Calculated properties

PBE0@PBE predicts that the (110) surface of zinc-blende InP [F-43m] (16.9 Å film) has an E_vac − E_VBM of 5.91 eV. Experiment gives it an ionisation energy of 5.69 eV ((110) face, photothreshold). GGA-PBEsol predicts that the (010) surface of YScInN3 [Imm2] (7.0 Å film) has an E_vac − E_VBM of 3.92 eV. HSE06@PBE gives a freestanding sheet of delta-GaSe [P6_3mc] (2 layers) an E_vac − E_VBM of 5.84 eV. In the lab, GaSe (P-6m2) shows an ionisation energy of 5.4 eV (ultraviolet photoemission in ultrahigh vacuum). HSE06@PBE predicts that a freestanding sheet of Hf2Zr2P4ICl3 (remark: doubtful: the step to a band edge, which was taken from another method's bands, may not hold here) has an E_vac − E_VBM of 5.99 eV.